Computed values

NpLi2K2S4 [C2/m]
functional: DFT (r2SCAN)
theoretical E_gap: 1.20 eV

La4SnSb [C2/c]
functional: DFT (r2SCAN)
theoretical E_gap: 0.00 eV

Cs2PoF7 [C2/c]
functional: DFT (r2SCAN)
theoretical E_gap: 0.57 eV

strontium chromate (SrCrO4) [P21/c], on the r2SCAN structure
functional: G0W0@r2SCAN
theoretical E_gap: 5.06 eV
experimental value: optical gap 2.45 eV (taken as an indirect gap, at an unstated temperature, by optical absorption, on a single crystal)

MgInF6 [Fm-3m]
functional: hybrid DFT (HSE06)
theoretical E_gap: 0.22 eV

CrCu2O4 [Fd-3m]
functional: hybrid DFT (HSE06)
theoretical E_gap: 1.13 eV

beta-AgI [P63mc], on the r2SCAN+rVV10 structure
functional: an optimally tuned hybrid with spin-orbit coupling
theoretical E_gap: 3.09 eV
experimental value: band gap 2.8 eV (wurtzite, 300 K)

W2TeSeS2 [P3m1]
functional: r2SCAN+rVV10
theoretical E_gap: 0.00 eV

Rb2Sc2UTe6 [C2/m]
functional: hybrid DFT (HSE06)
theoretical E_gap: 1.80 eV

C16H20Fe4MoN4O20 [I-42m]
functional: hybrid DFT (HSE06)
theoretical E_gap: 0.44 eV

BiBaF6 [P42/mcm]
functional: hybrid DFT (HSE06)
theoretical E_gap: 1.53 eV

Am6ScO12 [R-3]
functional: hybrid DFT (HSE06)
theoretical E_gap: 0.45 eV

FrMn2F6 [Imma]
functional: hybrid DFT (HSE06)
theoretical E_gap: 1.07 eV

alpha-silver orthovanadate, on the r2SCAN structure
functional: G0W0@PBE
theoretical E_gap: 1.93 eV

NbCu2AgSe4 [P-42m]
functional: GW (G0W0@r2SCAN)
theoretical E_gap: 2.23 eV

UY3Tl3Se8 [R-3m]
functional: r2SCAN+rVV10
theoretical E_gap: 0.79 eV

silver ditungstate (Ag2W2O7) [P-1]
functional: GW (G0W0@r2SCAN)
theoretical E_gap: 3.24 eV

HoCoO3 [Pnma], on the r2SCAN+U structure
functional: G0W0@r2SCAN
remark: 4f levels left out
theoretical E_gap: 1.78 eV

Ba3NS [C2/c]
functional: r2SCAN+rVV10
theoretical E_gap: 0.10 eV

ZnCu2SiTe2Se2 [C2]
functional: GW (G0W0@r2SCAN)
theoretical E_gap: 1.41 eV

Ca4SiN [Cmcm]
functional: r2SCAN+rVV10
theoretical E_gap: 0.42 eV

Ba2ZnV2O8 [P21/c], on the r2SCAN structure
functional: G0W0@r2SCAN, plus r2SCAN's shift by spin-orbit coupling
theoretical E_gap: 5.72 eV

RhKCs2OF5 [I4mm]
functional: DFT (r2SCAN)
theoretical E_gap: 0.43 eV

CrCoCs2S4 [Fddd]
functional: hybrid DFT (HSE06)
theoretical E_gap: 1.13 eV

sulvanite copper niobium selenide [P-43m]
functional: GW (G0W0@r2SCAN)
theoretical E_gap: 2.32 eV
experimental value: band gap 2.13 eV (optical)

stephanite (Ag5SbS4), on the r2SCAN structure
functional: G0W0@PBE
theoretical E_gap: 1.35 eV
experimental value: band gap 1.62 eV (stephanite, powder, diffuse reflectance spectroscopy)

Ba2PtIrO6 [C2/m]
functional: hybrid DFT (HSE06)
theoretical E_gap: 1.07 eV

wurtzite-stannite CZGS [Pmn21]
functional: GW (G0W0@r2SCAN)
theoretical E_gap: 1.78 eV
experimental value: band gap 2.25 eV (wurtz-stannite, direct)

ZrCu2Na2S4 [C2/m]
functional: GW (G0W0@HSE06)
theoretical E_gap: 1.11 eV

Cs3UPu2S6 [C2/m]
functional: r2SCAN+rVV10
theoretical E_gap: 0.17 eV

monoclinic nickel diphosphide, on the r2SCAN structure
functional: G0W0@PBE
theoretical E_gap: 0.60 eV
experimental value: band gap 0.5 eV (monoclinic, polycrystal, thermal gap, extrapolated to 0 K, resistivity versus temperature)

ZrIrBi [F-43m]
functional: GW (G0W0@r2SCAN)
theoretical E_gap: 0.67 eV